Simulation summary

Task: estimate the r2SCAN result for silver titanium tin sulfide (AgTiSnS₄) in Imma, No. 74.
Answer: average volume per atom 21.3 Å³/atom

Task: estimate the WC result for intermetallic NbCoNiAl in F4̄3m, No. 216 (remark: doubtful).
Answer: largest local spin magnetic moment μ_spin 0.408 Bohr magnetons

Q: What does PBEsol give for intermetallic CrRu₄ in I4/m, No. 87?
A: The average volume per atom is 13.0 Å³/atom.

Q: What does PBEsol give for Cu3Al in P63/mmc (-2.25% biaxial strain in the (10-10) plane, other dimensions held)?
A: The average DOS within approximately ±0.2 eV of the Fermi level is 0.302 states/eV per atom, the E_strained − E_unstrained is 14.28 meV per atom and the mean in-plane stress (negative in compression) is -8.708 GPa.

Q: What does OFR2 give for nickel diselenide in P3̄m1, No. 164?
A: The average DOS within approximately ±0.2 eV of the Fermi level is 0.470 states/eV per atom and the avg. Fermi velocity v_F is 4.530 10⁵ m/s.

Task: estimate the r2SCAN result for Pd2Ag in I4/mmm.
Answer: average volume per atom 15.7 Å³/atom

Q: What does PBEsol give for cobalt manganese vanadium sulfide (Co₄MnVS₈) in R3m, No. 160 (remark: doubtful)?
A: The density is 4.978 g/cm3, the mean NN distance is 2.136 Å, the length of lattice vector a is 6.673 Å, the c-axis lattice parameter is 15.52 Å and the mean distance d_avg of the 4 nearest atoms from the Mn site is 2.067 Å.

Task: estimate the M06 result for TlAlPAs in Cm.
Answer: calculated E_gap 1.50 eV

Q: What does LDA give for a two-dimensional structure of BiSbTe₃?
A: The VBM depth below vacuum is 5.31 eV.

Q: What does PET-OMat-S (machine-learned potential) give for calcium iron platinum silicide (CaFePtSi₂) in I4̄m2, No. 119?
A: The enthalpy of formation is -0.72 eV per atom.

Task: estimate the PBEsol result for gallium vanadium selenide (GaVSe₄) in Pnc2, No. 30.
Answer: average volume per atom 20.2 Å³/atom

Task: estimate the PET-OMat-S (machine-learned potential) result for Sc₄CPb₂ in I4/mmm, No. 139.
Answer: elastic constant C44 22.32 GPa, ν_VRH 0.259, polycrystalline longitudinal elastic wave velocity v_l 4.455 km/s, polycrystalline transverse sound velocity 2.541 km/s and Debye temperature from elastic wave velocities 300.5 K

Q: What does SevenNet-l3i5 (machine-learned potential) give for Ta4C3 in R-3m (on the lattice of Hf4C3)?
A: The Hill shear modulus is 85.40 GPa, the VRH Young's modulus is 214.7 GPa, the elastic constant C11 is 260.8 GPa, the elastic constant C12 is 70.67 GPa, the elastic constant C13 is 99.19 GPa and the elastic constant C33 is 268.4 GPa.

Task: estimate the PBEsol result for yttrium scandium telluride (YScTe₄) in C2/c, No. 15.
Answer: enthalpy of formation -1.12 eV per atom

Q: What does LDA give for α-N in Pa-3?
A: The electron effective mass is 1.47 m_0.

Q: What does r2SCAN give for Li₂HgSiSe₃Te in Cm, No. 8 (remark: doubtful: it includes the strain energy of another functional's geometry)?
A: The enthalpy of formation is -0.76 eV per atom.

Experiment gives GdScO3 (Pnma) a volume of 12.47 Å³/atom (diffraction).
Q: What does MACE-MPA-0 (machine-learned potential) give for gadolinium scandium oxide in P6₃/mmc, No. 194?
A: The average volume per atom is 14.2 Å³/atom.

Q: What does HISS give for C₆H₄N₂O₄ in P2₁/c, No. 14 (3 GPa) (remark: doubtful)?
A: The directionally averaged hole effective mass (harmonic mean) is 2.308 m_0.

Task: estimate the MS1 result for TeAsI in C2, No. 5 (remark: doubtful: it includes the strain energy of another functional's geometry).
Answer: enthalpy of formation -0.06 eV per atom

Task: estimate the r2SCAN result for ZrMoSn2S8 in C2/m (-2.4% uniaxial strain along [100]).
Answer: length of lattice vector a 12.32 Å, lattice constant b 7.495 Å, c-axis lattice parameter 7.126 Å, density 4.097 g/cm3, mean NN distance 2.484 Å and min. Mo–1NN distance 2.412 Å

Task: estimate the PBEsol+DMFT result for SrRuFeO6 in P-31c (-3% biaxial strain in the (0001) plane).
Answer: calculated E_gap 0.60 eV

Task: estimate the HSE06+D3(BJ) result for C₁₂H₁₂N₂Te₂ in P1̄, No. 2 (4 GPa) (remark: doubtful: the cell isn't fully relaxed).
Answer: calculated E_gap 1.80 eV

Task: estimate the r2SCAN result for tantalum hafnium carbide (TaHf₂C₂) in R3̄m, No. 166 (using the TaV₂C₂ cell parameters).
Answer: average DOS within approximately ±0.2 eV of the Fermi level 0.371 states/eV per atom

Q: What does rev-vdW-DF2 give for ZrSeTe in P3m1, No. 156 ((0001) biaxial strain, ε = -2.4%)?
A: The average volume per atom is 26.4 Å³/atom.